We ran r²SCAN on a random alloy of LuNb0.75Ta0.25O4 (C2/c) and found that its formation enthalpy is -3.4 eV/atom.
When a random mixed crystal of AgInTeSe (I-42d, No. 122) is calculated with r²SCAN+rVV10, the formation enthalpy is -0.4 eV/atom.
When a random mixed crystal of La<sub>2</sub>Bi<sub>0.267</sub>Te<sub>0.733</sub>O<sub>2</sub> (I4/mmm, No. 139) is calculated with r²SCAN, the formation enthalpy is -3.2 eV/atom.
When a random alloy of Mg1.476Pd0.524Si (Fm-3m) is calculated with r²SCAN (remark: The cell didn't keep the structure that is given, since its atoms moved up to 1.1 Å from their sites, so its values are those of a distorted form), the formation enthalpy is -0.2 eV/atom.
When monoclinic PtP<sub>2</sub>O<sub>7</sub> (P2<sub>1</sub>/c, No. 14) is calculated with r²SCAN, the formation enthalpy is -1.8 eV/atom.
When a random mixed crystal of Ba<sub>5</sub>V<sub>1.25</sub>Co<sub>3.75</sub>O<sub>14</sub> (C2/m, No. 12) is calculated with r²SCAN+U (remark: The cell didn't keep the structure that is given, since the atoms of one kind of site moved 0.35 Å together, so its values are those of a distorted form), the formation enthalpy is -2.3 eV/atom.
When a random mixed crystal of Ba<sub>5</sub>Nb<sub>3.5</sub>Ta<sub>0.5</sub>O<sub>15</sub> (P-3m1, No. 164) is calculated with r²SCAN, the formation enthalpy is -3.2 eV/atom.
We ran r²SCAN on BiGaO3 (Pcca) and found that its formation enthalpy is -1.7 eV/atom.
We ran r²SCAN+U on tetragonal CuCr<sub>2</sub>O<sub>4</sub> (I4<sub>1</sub>/amd, No. 141) and found that its formation enthalpy is -1.9 eV/atom. In the lab, it shows a formation enthalpy of -1293.3 kJ/mol, or -1.9149 eV/atom (tetragonal, 298 K).
When Ti4C3N (R-3m) is calculated with r²SCAN, the formation enthalpy is -1.2 eV/atom.
We ran r²SCAN+rVV10 on C8H6Cl2Cu2N4 (P21/c) and found that its formation enthalpy is 0.0 eV/atom.
When cubic Y<sub>6</sub>Zn<sub>23</sub>P (Fm-3m, No. 225) is calculated with r²SCAN, the formation enthalpy is -0.5 eV/atom.
When monoclinic TlThTe<sub>2</sub>Br (P2<sub>1</sub>/m, No. 11) is calculated with r²SCAN+rVV10, the formation enthalpy is -1.2 eV/atom.
When orthorhombic LaCoO<sub>3</sub> (Pnma, No. 62) is calculated with r²SCAN, the formation enthalpy is -2.5 eV/atom. As measured, LaCoO3 (R-3c) has a formation enthalpy of -1232 kJ/mol (powder, 298.15 K, acid solution calorimetry).
We ran r²SCAN on tetragonal HgBeSe<sub>2</sub> (I-42d, No. 122) and found that its formation enthalpy is -0.6 eV/atom.
We ran r²SCAN+U on 9R-BaMnO3 (R-3m) and found that its formation enthalpy is -2.5 eV/atom.
We ran r²SCAN on CuAu-type InGaP<sub>2</sub> and found that its formation enthalpy is -0.4 eV/atom.
We ran r²SCAN on a random mixed crystal of NiPt<sub>0.75</sub>Fe<sub>0.25</sub> (P4/mmm, No. 123) and found that its formation enthalpy is -0.2 eV/atom.
When Ni2FeO4 (Fd-3m) is calculated with r²SCAN+U, the formation enthalpy is -1.3 eV/atom.
When tetragonal NdMg<sub>2</sub>Pd<sub>9</sub> (P4/mmm, No. 123) is calculated with r²SCAN, the formation enthalpy is -0.6 eV/atom.
We ran r²SCAN+rVV10 on a random mixed crystal of Te<sub>0.973</sub>O<sub>0.027</sub> (P3<sub>1</sub>21, No. 152) and found that its formation enthalpy is 0.0 eV/atom.
We ran r²SCAN+rVV10 on wurtzite CdTe (P6<sub>3</sub>mc, No. 186) and found that its formation enthalpy is -0.5 eV/atom. Experiment gives CdTe (sphalerite, F-43m) a formation enthalpy of -24.3 kcal/mol.
When a random mixed crystal of Nb<sub>0.5</sub>Y<sub>0.5</sub>B<sub>2</sub> (P6/mmm, No. 191) is calculated with r²SCAN, the formation enthalpy is -0.7 eV/atom.
When trigonal Cr<sub>2</sub>Te<sub>3</sub> (P-31c, No. 163) is calculated with r²SCAN, the formation enthalpy is -0.5 eV/atom.